Calculated properties

* ZrN (zirconium(III) nitride) [No. 194], (10-11) surface: r2SCAN work function φ 3.1 eV [expt.: ZrN (Fm-3m): work function 3.9 eV]
* perovskite gadolinium scandium oxide: HSE06, on the structure from r²SCAN high-frequency dielectric constant 4.21
* MnAu3Al [No. 11]: r2SCAN formation energy -0.3 eV per atom
* wurtzite-derived Zn2PN3: G0W0 with the Wannier-Mott model (from r²SCAN) (remark: estimated for the indirect exciton, with the direct one at 5.10 eV, and with the binding by the Wannier-Mott model) theoretical optical bandgap at the G0W0/BSE level 4.28 eV [expt.: band gap 4.2 eV (powder, N K-edge X-ray emission and absorption spectroscopy)]
* AgHg2AlTe4(110) slab [No. 121]: r2SCAN surface energy σ 0.2 J m⁻²
* NbSbO5 [No. 9]: r2SCAN theoretical Eg 3.1 eV
* La2Cu2Tl [No. 127]: r2SCAN magnetization M 0.0 Bohr magnetons per atom
* Ga2Ge4O10(O2) [No. 2]: r²SCAN+rVV10 theoretical minimum direct band gap 2.66 eV
* AgZn2AlTe4 [I-4]: HSE06 formation energy -0.5 eV per atom
* Sc2SiO5 (scandium monosilicate) [No. 2]: HSE06 theoretical Eg 5.9 eV
* CuGaSeS [No. 25], temperature: 300: HSE06 largest principal value of the lattice thermal conductivity tensor at 300 K (HSE06, phonon BTE) 10.21 W/mK, mean phonon thermal conductivity κph at 300 K for isotopically pure material (Boltzmann transport, HSE06) 8.92 W/mK, four-phonon scattering fraction for heat-carrying phonons at 300 K (BTE, HSE06) 14.0 %, phonon mean-free-path at a normalised accumulated thermal conductivity of 0.5 at 300 K (Peierls–Boltzmann equation, HSE06) 140.8 nm, κL along a at 300 K (HSE06, BTE) 8.98 W/mK, lattice thermal conductivity κb at 300 K from HSE06 BTE calculations 10.21 W/mK
* BaCu9Ge4 [No. 140]: r2SCAN bulk modulus 114 GPa
* Y2ZrO5 [No. 62]: an optimally tuned hybrid (PBE-based) tuned SR EXX fraction 25.5 %, quadratic spread of the Wannier function used to tune the functional 1.20 Å²
* Zr8O3N(023) slab [No. 10]: r2SCAN surface energy σ 2.0 J m⁻²
* MgCdSe2 [No. 31]: ensemble Monte Carlo (on r²SCAN's valleys corrected by HSE06) mean electron velocity over the first 50 nm of travel (E = 100 kV/cm) 2.43 10⁷ cm/s, electron drift velocity vd at E = 100 kV/cm 1.24 10⁷ cm/s
* PdS2Cl6 [No. 2]: rev-vdW-DF2 average volume per atom 25 Å³ per atom
* NaPt3Ga2 [No. 191]: r2SCAN formation energy -0.6 eV per atom
* Ba2La2ZnW2O12 [R-3]: a learned potential, Reuss's bound at 300 K, on a structure that the potential relaxed and DFT didn't Reuss bulk modulus at 300 K from a machine-learning interatomic potential 112.3 GPa
* Li4Sr2MgSi2N6 [No. 12], temperature: 300, mass of: Li, mass: 1.0: Boltzmann equation in r²SCAN, with Li's mass set to 1 r2SCAN Boltzmann-transport lattice thermal conductivity κ_lat at 300 K, averaged over x, y and z, with the mass of one element artificially changed 5.20 W/mK, lattice thermal conductivity along the most conductive direction at 300 K (BTE, r2SCAN, atomic mass of one element changed) 7.07 W/mK, lowest directional κL at 300 K (r2SCAN, phonon BTE, mass of one element altered) 4.27 W/mK, lattice thermal conductivity anisotropy κ_max/κ_min at 300 K with one element's mass changed (BTE, r2SCAN) 1.66, direction-averaged κL at 300 K without isotope scattering (r2SCAN phonon BTE, modified atomic mass for one element) 5.25 W/mK, r²SCAN BTE mode-averaged phonon linewidth normalized by frequency at 300 K with mass substitution on one element 3.20 %
* CuAlSeS [No. 9]: r2SCAN r2SCAN-calculated ε_inf 6.48
* Sc8RuAg2 [No. 12]: r2SCAN density 4.76 g cm⁻³, energy relative to the most stable decomposition products 23 meV/atom, E_coh per atom 4.27 eV per atom, D(EF) 0.36 per eV per atom
* Na3Si3N5 [No. 2]: r²SCAN, Reuss's bound at 300 K bulk modulus in the Reuss approximation at T = 300 K from the r2SCAN meta-GGA 109.0 GPa
* RuGe2 [No. 12]: HSE06 with spin-orbit coupling HSE06 band gap including spin–orbit coupling 0.14 eV, E_inv (HSE06, negative for inverted bands) 0.94 eV
* antiperovskite Ca3BiN [Pm-3m]: r²SCANh theoretical Eg 1.2 eV
* In2SbP [No. 122]: AMSET without the carriers' screening of phonons (r²SCAN's bands fitted to HSE06's, with spin-orbit coupling) Seebeck coefficient calculated with AMSET at 600 K and an electron concentration of 10¹⁹ cm⁻³ -79 uV/K, inverse electron lifetime due to polar phonons in the impurity-free crystal at 600 K 12.7 per ps, polar optical phonon (POP) fraction of intrinsic electron scattering at 600 K 92 %
* LaTaN3 [No. 14]: MPB, on r²SCAN with the gap of HSE06 (remark: the shortest wavelength that was tried) short-wavelength limit of anomalous group-velocity dispersion in a waveguide 961 nm
* Mn3Co4Al [No. 139]: r²SCAN+DMFT at 600 K with a fixed double counting relative change in ρ at one-tenth of the assumed scattering rate 3 %, S²σ (paramagnetic, DMFT, T = 600 K) 1.8 μW/(cm K²), DMFT electronic thermal conductivity κe at 600 K 9.65 W/mK
* BaZn2O3 [Immm]: r²SCAN+rVV10 rigidity modulus 58 GPa, modulus of elasticity in tension 152 GPa
* CsEr3Se5 [No. 62]: HSEsol formation energy -2.1 eV per atom
* CuSbS [No. 62]: r²SCAN+rVV10 average volume per atom 22 Å³ per atom
* NaInS2 [R-3m], (10-17) surface: r²SCAN+rVV10 surface energy σ 0.6 J m⁻²
* La5V2O12 [C2]: Boltzmann equation in r²SCAN+U relative contribution of phonon coherences to the lattice thermal conductivity at 300 K (BTE, r2SCAN+U) 22.00 %, average frequency-normalised phonon broadening at 300 K from r2SCAN+U Boltzmann transport calculations 4.60 %